How well do first-principles methods describe fcc Ca (Fm-3m)?

### Transverse speed of sound
| source | value | notes |
|---|---|---|
| revTPSS | 2.37 km/s | calculated |
| GGA-PBE | 2.288 km/s | calculated |
| BEEF-vdW | 2.33 km/s | calculated |
| DFT-LDA | 2.095 km/s | calculated |
| OFR2 | 2.47 km/s | calculated |
| rev-vdW-DF2 | 2.12 km/s | calculated |
| PET-OMAD-S (machine-learned potential) | 2.25 km/s | calculated |
| r²SCAN | 2.41 km/s | calculated |
| vdW-DF3-opt2 | 2.08 km/s | calculated |
| revPBE+D3 | 2.23 km/s | calculated |
| GGA-PBEsol | 2.219 km/s | calculated |
| BLYP | 1.97 km/s | calculated |
| r²SCAN+rVV10 | 2.41 km/s | calculated |
| vdW-DF2 | 1.96 km/s | calculated |
| measured | 2210 m/s, or 2.21 km/s | α (Cu type, fcc) |
| measured | 2.49 km/s | - |

### Volume
| source | value | notes |
|---|---|---|
| DFT-LDA | 37.96 Å³/atom | calculated |
| r²SCAN+D4 | 42.81 Å³/atom | calculated |
| GGA-PBE | 42.19 Å³/atom | calculated |
| rVV10 | 40.54 Å³/atom | calculated |
| PBE+D3 | 40.13 Å³/atom | calculated |
| PBE0 | 43.69 Å³/atom | calculated |
| r²SCAN | 43.15 Å³/atom | calculated |
| PBE+D4 | 41.56 Å³/atom | calculated |
| GGA-PBEsol | 40.58 Å³/atom | calculated |
| r²SCAN+D3 | 42.18 Å³/atom | calculated |
| PBEsol, at 300 K with vibrations, on the crystal relaxed again in that | 41.37 Å³/atom | calculated |
| OFR2 | 41.33 Å³/atom | calculated |
| PET-OMat-S (machine-learned potential) | 42.05 Å³/atom | calculated |
| HSE | 43.78 Å³/atom | calculated |
| measured | 43.34 Å³/atom | diffraction |
| measured | 43.93 Å³/atom | 298 K, diffraction |

### C11
| source | value | notes |
|---|---|---|
| GGA-PBEsol | 22.86 GPa | calculated |
| r²SCAN | 22.51 GPa | calculated |
| vdW-DF3-opt2 | 22.4 GPa | calculated |
| r²SCAN+rVV10 | 22.8 GPa | calculated |
| rev-vdW-DF2 | 22.3 GPa | calculated |
| PET-MAD-S 1.6 (machine-learned potential) | 23.94 GPa | calculated |
| r²SCANh | 23.3 GPa | calculated |
| optB86b-vdW | 22.5 GPa | calculated |
| PBE0 | 24.4 GPa | calculated |
| HSE | 22.6 GPa | calculated |
| vdW-DF-cx | 22.3 GPa | calculated |
| GGA-PBE | 22.3 GPa | calculated |
| DFT-LDA | 23.79 GPa | calculated |
| revPBE+D3 | 22.5 GPa | calculated |
| measured | 22.8 GPa | single crystal |
| measured | 28 GPa | - |
| measured | 27 GPa | - |
| measured | 27.8 GPa | inelastic neutron scattering |

### Longitudinal speed of sound
| source | value | notes |
|---|---|---|
| GGA-PBE | 4.242 km/s | calculated |
| PET-OMat-S (machine-learned potential) | 4.217 km/s | calculated |
| r²SCAN+D3(BJ) | 4.505 km/s | calculated |
| GGA-PBEsol | 4.192 km/s | calculated |
| r²SCAN+D3 | 4.38 km/s | calculated |
| PET-MAD-S 1.6 (machine-learned potential) | 4.561 km/s | calculated |
| LAK | 4.58 km/s | calculated |
| optB86b-vdW | 4.1 km/s | calculated |
| DFT-LDA | 4.087 km/s | calculated |
| revTPSS | 4.3 km/s | calculated |
| MACE-MPA-0 (machine-learned potential) | 3.996 km/s | calculated |
| vdW-DF3-opt2 | 4.03 km/s | calculated |
| r²SCAN | 4.4 km/s | calculated |
| RPBE | 4.25 km/s | calculated |
| measured | 4.39 km/s | - |
| measured | 4180 m/s, or 4.18 km/s | fcc (A1), 348 K |

### Lattice constant a
| source | value | notes |
|---|---|---|
| GGA-PBEsol | 5.455 Å | calculated |
| B3LYP | 5.58 Å | calculated |
| r²SCAN | 5.567 Å | calculated |
| vdW-DF2 | 5.484 Å | calculated |
| PBE+D3 | 5.435 Å | calculated |
| PBE0 | 5.591 Å | calculated |
| MS2 | 5.529 Å | calculated |
| LAK | 5.564 Å | calculated |
| r²SCANh | 5.589 Å | calculated |
| DFT-LDA | 5.336 Å | calculated |
| GGA-PBE | 5.527 Å | calculated |
| HSE06+D3 | 5.47 Å | calculated |
| HSE | 5.595 Å | calculated |
| vdW-DF-cx | 5.467 Å | calculated |
| measured | 5.58 Å | - |
| measured | 5.57 Å | α, fcc, electrolytic |
| measured | 5.589 Å | cubic, phase identified in plasma-sprayed ZrO2-CaO coating, X-ray diffraction |

### Resistivity at 300 K
| source | value | notes |
|---|---|---|
| r²SCAN | 5.87 μΩ cm | calculated |
| GGA-PBEsol | 9.671 μΩ cm | calculated |
| measured | 3.6 μΩ cm | 298 K, conductivity |
| measured | 3.43 μΩ cm | 293 K |
| measured | 3.36 μΩ cm | 293 K |
| measured | 3.42 μΩ cm | 298 K |